DFT results

According to PET-OMat-S+D3(BJ) (machine-learned potential), InGa5Sb6 (P3m1) has a G_H of 24.90 GPa, a Young's modulus (Voigt–Reuss–Hill average) of 63.75 GPa, a c11 of 82.56 GPa, a c12 of 34.87 GPa, a c13 of 25.61 GPa and a c33 of 98.38 GPa. According to r²SCAN, tellurium (P3121) has a G_H of 11.31 GPa, a Young's modulus (Voigt–Reuss–Hill average) of 27.54 GPa, a c11 of 20.58 GPa, a c12 of 5.34 GPa and a c13 of 16.89 GPa. When it is measured, the shear modulus is 16 GPa (trigonal), the Young's modulus is 41.2 GPa (A8), the C11 is 33 GPa (single crystal), the C12 is 8.45 GPa (single crystal) and the C13 is 26 GPa. According to SevenNet-l3i5 (machine-learned potential), Ca3AuSn2 (P4/mmm) has a G_H of 13.31 GPa, a Young's modulus (Voigt–Reuss–Hill average) of 36.17 GPa, a c11 of 61.18 GPa, a c12 of 24.81 GPa, a c13 of 39.11 GPa and a c33 of 59.50 GPa. At the rev-vdW-DF2 level, GaBNAs (P-6m2) shows a G_H of 41.06 GPa, a Young's modulus (Voigt–Reuss–Hill average) of 102.8 GPa, a c11 of 370.7 GPa, a c12 of 127.7 GPa, a c13 of 2.51 GPa and a c33 of 24.95 GPa. According to PET-MAD-S 1.6 (machine-learned potential), Zr6Ag3Al2In (Cmmm) has a G_H of 35.94 GPa, a Young's modulus (Voigt–Reuss–Hill average) of 96.43 GPa, a Γ-point frequency of the computational cell's topmost phonon branch of 295.9 1/cm, a formation energy referenced to the P4/mmm phases of Zr2AgAl and Zr2AgIn of 10.63 meV/atom, a ν_H of 0.341 and a longitudinal sound velocity v_l (polycrystalline) of 4.542 km/s. At the PBEsol level, InGaAlPTe3 (Cm) shows a G_H of 22.38 GPa, a Young's modulus (Voigt–Reuss–Hill average) of 56.70 GPa, a Γ-point frequency of the computational cell's topmost phonon branch of 377.8 1/cm, a formation energy referenced to the Cm phases of Ga2AlPTe3 and In2AlPTe3 of 0.167 meV/atom, a ν_H of 0.267 and a longitudinal sound velocity v_l (polycrystalline) of 3.690 km/s. At the PET-OMAD-S (machine-learned potential) level, RuAl2 (Pnma) shows a G_H of 95.88 GPa, a Young's modulus (Voigt–Reuss–Hill average) of 240.9 GPa, a relative energy vs. the I4/mmm polymorph of 21.16 meV/atom, a ν_H of 0.256, a longitudinal sound velocity v_l (polycrystalline) of 6.835 km/s and an isotropic aggregate V_S of 3.913 km/s. At the SevenNet-0 (machine-learned potential) level, Zn2GaBiO6 (R3) shows a G_H of 48.50 GPa, a Young's modulus (Voigt–Reuss–Hill average) of 131.4 GPa, a c11 of 244.4 GPa, a c12 of 135.5 GPa, a c13 of 101.6 GPa and a c33 of 203.4 GPa. At the PBEsol level, K4SeSO6 (P3m1) shows a G_H of 5.79 GPa, a Young's modulus (Voigt–Reuss–Hill average) of 16.28 GPa, a Γ-point frequency of the computational cell's topmost phonon branch of 940.6 1/cm, a ν_H of 0.407, a longitudinal sound velocity v_l (polycrystalline) of 3.668 km/s and an isotropic aggregate V_S of 1.453 km/s. According to PBEsol, ZnTaVO6 (P1) has a G_H of 19.70 GPa, a Young's modulus (Voigt–Reuss–Hill average) of 47.81 GPa, a Γ-point frequency of the computational cell's topmost phonon branch of 972.6 1/cm, a ν_H of 0.214, a longitudinal sound velocity v_l (polycrystalline) of 3.257 km/s and an isotropic aggregate V_S of 1.965 km/s. According to MACE-MPA-0 (machine-learned potential), CdHg2In3Sb3Te3 (Cm) has a G_H of 14.40 GPa, a Young's modulus (Voigt–Reuss–Hill average) of 38.27 GPa, a ν_H of 0.329, a longitudinal sound velocity v_l (polycrystalline) of 3.044 km/s, an isotropic aggregate V_S of 1.538 km/s and an elastic Debye temperature θ_D of 154.8 K. At the PET-OMat-S (machine-learned potential) level, ordered FeSn0.5Si1.5 (I4mm) shows a G_H of 77.74 GPa, a Young's modulus (Voigt–Reuss–Hill average) of 195.9 GPa, a Γ-point frequency of the computational cell's topmost phonon branch of 454.4 1/cm, a formation energy referenced to the P4/mmm phases of FeSi2 and FeSn2 of 106.7 meV/atom, a ν_H of 0.260 and a longitudinal sound velocity v_l (polycrystalline) of 6.254 km/s. At the PET-OMat-S (machine-learned potential) level, Y2RuPtZn (Imm2) shows a G_H of 34.29 GPa, a Young's modulus (Voigt–Reuss–Hill average) of 93.00 GPa, a ν_H of 0.356, a longitudinal sound velocity v_l (polycrystalline) of 4.179 km/s, an isotropic aggregate V_S of 1.977 km/s and an elastic Debye temperature θ_D of 242.3 K. At the PET-OMat-S (machine-learned potential) level, K2PbSnP2 (P3m1) shows a G_H of 14.59 GPa, a Young's modulus (Voigt–Reuss–Hill average) of 36.25 GPa, a c11 of 51.39 GPa, a c12 of 17.26 GPa, a c13 of 11.16 GPa and a c33 of 34.59 GPa. According to PET-MAD-S 1.6 (machine-learned potential), Rb2CdF4 (I4/mmm) has a G_H of 17.94 GPa, a Young's modulus (Voigt–Reuss–Hill average) of 47.33 GPa, a c11 of 86.70 GPa, a c12 of 18.25 GPa, a c13 of 26.24 GPa and a c33 of 77.76 GPa. At the PBEsol level, Cd7S4Te3 (R3m) shows a G_H of 15.28 GPa, a Young's modulus (Voigt–Reuss–Hill average) of 41.58 GPa, a c11 of 74.08 GPa, a c12 of 38.73 GPa, a c13 of 34.98 GPa and a c33 of 82.26 GPa. According to PBEsol, YScIn2N4 (P2/m) has a G_H of 97.11 GPa, a Young's modulus (Voigt–Reuss–Hill average) of 247.6 GPa, a ν_H of 0.275, a longitudinal sound velocity v_l (polycrystalline) of 6.731 km/s and an isotropic aggregate V_S of 3.750 km/s. At the PET-MAD-S 1.6 (machine-learned potential) level, Ca6SeSTe4 (C2/m) shows a G_H of 27.45 GPa, a Young's modulus (Voigt–Reuss–Hill average) of 68.11 GPa, a ν_H of 0.241, a longitudinal sound velocity v_l (polycrystalline) of 4.476 km/s, an isotropic aggregate V_S of 2.616 km/s and an elastic Debye temperature θ_D of 278.8 K. According to MACE-MPA-0+D3(BJ) (machine-learned potential), AlSbSe3 (C2/m) has a G_H of 10.37 GPa, a Young's modulus (Voigt–Reuss–Hill average) of 27.38 GPa and a ν_H of 0.321. According to PET-OMat-S (machine-learned potential), Cu2ZnPbTe4 (I-42m) has a G_H of 14.28 GPa, a Young's modulus (Voigt–Reuss–Hill average) of 38.59 GPa, a c11 of 55.70 GPa, a c12 of 37.34 GPa, a c13 of 37.42 GPa and a c33 of 53.94 GPa. According to PET-OMAD-S+D3(BJ) (machine-learned potential), Ba4MgS5 (R-3m) has a G_H of 24.20 GPa, a Young's modulus (Voigt–Reuss–Hill average) of 63.09 GPa, a c11 of 75.40 GPa, a c12 of 39.67 GPa, a c13 of 41.62 GPa and a c33 of 86.71 GPa. According to PET-OMAD-S (machine-learned potential), TiAgCu2 (Fm-3m) has a G_H of 42.20 GPa, a Young's modulus (Voigt–Reuss–Hill average) of 114.9 GPa and a ν_H of 0.362. At the PET-MAD-S 1.6 (machine-learned potential) level, ordered Cs0.5K0.5Br (R-3m) shows a G_H of 7.17 GPa, a Young's modulus (Voigt–Reuss–Hill average) of 18.05 GPa, a c11 of 20.49 GPa, a c12 of 5.88 GPa, a c13 of 9.92 GPa and a c33 of 20.67 GPa. At the rVV10 level, Hg3Sb2Cl2 (P-1) shows a G_H of 7.05 GPa, a Young's modulus (Voigt–Reuss–Hill average) of 18.50 GPa, a Γ-point frequency of the computational cell's topmost phonon branch of 245.0 1/cm and a ν_H of 0.311.